Simulation summary

Compound & Symmetry & System & expt. & Method & Remark & Result \\
\hline
ZnO (zinc(II) oxide) & No. 160 & - & ZnO (P63mc): volume 11.90 Å³/atom (298 K, diffraction) & CHGNet 0.3.0 (machine-learned potential) & - & cell volume per atom 12 Å³ per atom \\
CrFeH & Pmma & +1.5% biaxial strain in the (100) plane & - & DFT-PBEsol & - & cell volume per atom 8 Å³ per atom \\
Y$_7$Ni$_2$TeSe & No. 44 & +1% uniaxial strain along [001] & - & DFT-HSE06 & - & computed band-gap energy 0.0 eV \\
IrRh$_2$CoAl$_4$ & No. 166 & - & - & DFT-HSE06 & - & computed band-gap energy 0.0 eV \\
Nb$_3$CoNi$_2$Si$_3$ & No. 156 & +0.5% biaxial strain in the (0001) plane & - & DFT-r2SCAN & - & E$_{strained}$ − E$_{unstrained}$ 0.528 meV per atom; half-trace of the in-plane stress tensor (compression negative) 1.354 GPa \\
Sc2In3YN6 & P3m1 & - & - & HSE03 & - & computed band-gap energy 2.2 eV \\
La$_2$V$_2$Si$_3$ & No. 12 & - & - & vdW-DF & - & DOS near E$_F$ (about ±0.2 eV) 0.939 states/eV per atom \\
Ta$_4$Mo$_3$ & No. 139 & -1% uniaxial strain along [100] & - & EAM (force field) & - & cell volume per atom 17 Å³ per atom \\
Pb$_3$CdBi & No. 11 & - & - & DFT-HSE06 & - & formation energy per atom 0.0 eV/atom \\
phenacite-type germanium(IV) nitride & - & +2% biaxial strain in the (11-20) plane & - & DFT-r2SCAN & - & computed smallest valence-to-conduction band gap at the same k-point 2.363 eV \\
TaTiMoPd & No. 99 & - & - & DFT-r2SCAN & - & formation energy per atom -0.3 eV/atom \\
Mg$_6$MnO$_8$ & No. 225 & -1% uniaxial strain along [001] & - & DFT-r2SCAN & - & maximum site-projected spin moment 2.654 μ_B \\
ordered Cd$_{0.5}$Zn$_{0.5}$Te & No. 115 & - & - & DFT-r2SCAN & - & computed smallest valence-to-conduction band gap at the same k-point 1.344 eV \\
PtTl$_2$F$_6$ & No. 164 & - & - & DSH & - & computed band-gap energy 5.2 eV \\
IrAu$_3$ & No. 221 & - & - & RPA@r2SCAN & - & formation energy per atom 0.4 eV/atom \\
chalcopyrite copper gallium disulfide & - & -1.2% biaxial strain in the (110) plane & unstrained CuGaS2 (I-42d): volume 18.72 Å³/atom (diffraction) & DFT-HSE06 & - & cell volume per atom 19 Å³ per atom \\
NpOSe & No. 129 & +2.4% uniaxial strain along [100], other dimensions held & - & DFT-HSE06 & doubtful: the cells may be in different spin or electronic states, so their differences needn't come from the stated change & maximum site-projected spin moment 3.104 μ_B \\
Ti$_2$Co$_3$Al & No. 166 & - & - & DFT-PBEsol & - & formation energy per atom -0.4 eV/atom \\
BaYMn$_4$P$_4$ & No. 123 & at 4.5 GPa & - & DFT-HSE06 & doubtful: the cell isn't fully relaxed & total magnetic moment per atom 1.6 Bohr magnetons per atom \\
K$_2$NaBi & No. 194 & - & - & BEEF-vdW & - & G$_{VRH}$ 8.33 GPa; polycrystalline Young's modulus (Hill) 20.40 GPa; elastic stiffness coefficient c$_{11}$ 26.32 GPa; elastic stiffness coefficient c$_{12}$ 8.14 GPa; elastic stiffness coefficient c$_{13}$ 5.19 GPa; elastic stiffness coefficient c$_{33}$ 22.47 GPa \\
CaVS$_3$ & No. 62 & - & - & OFR2 & - & DOS near E$_F$ (about ±0.4 eV) 0.486 states/eV per atom; spin polarization P close to the Fermi level 94.86 %; maximum site-projected spin moment 1.247 μ_B \\
RuCo$_4$Al$_5$ & No. 65 & - & - & MACE-MPA-0 (machine-learned potential) & - & formation energy per atom -0.6 eV/atom \\
Ni$_4$V$_2$Ge$_5$ & No. 72 & - & - & r2SCAN+rVV10 & doubtful: it includes the strain energy of another functional's geometry & formation energy per atom -0.2 eV/atom \\
W$_2$MoSe$_4$Te$_2$ & No. 187 & - & - & r2SCAN+rVV10 & - & computed smallest valence-to-conduction band gap at the same k-point 0.941 eV \\
HMnOF & Cmc21 & - & - & DFT-HSE06 & - & maximum site-projected spin moment 4.611 μ_B \\
Tl$_2$NiSnTe$_4$ & No. 121 & - & - & SOGGA & - & total magnetic moment per atom 0.0 Bohr magnetons per atom \\
Na$_2$IrF$_6$ (disodium hexafluoroiridate) & No. 162 & +1% biaxial strain in the (0001) plane & - & MACE-MPA-0 (machine-learned potential) & - & cell volume per atom 14 Å³ per atom \\
Y$_2$Ni$_2$O$_7$ & No. 227 & - & - & BEEF-vdW & - & ν (Hill average) 0.268; polycrystalline P-wave velocity 7.458 km/s; transverse acoustic velocity v$_T$ in polycrystalline form 4.197 km/s; Θ$_D$ (elastic) 620.7 K \\
BaBi$_2$HfO$_6$ & No. 146 & - & - & DFT-r2SCAN & - & cell volume per atom 16 Å³ per atom \\
CaCuO$_2$ & No. 65 & -3% biaxial strain in the (010) plane & - & r2SCAN+D3(BJ) & - & cell volume per atom 11 Å³ per atom \\
Pd$_3$Fe$_7$ & No. 12 & - & - & DFT-HSE06 & - & total magnetic moment per atom 2.3 Bohr magnetons per atom \\
MgZnGeO4 & Cm & - & - & WC & doubtful & directionally averaged hole effective mass (harmonic mean) 1.808 m_0 \\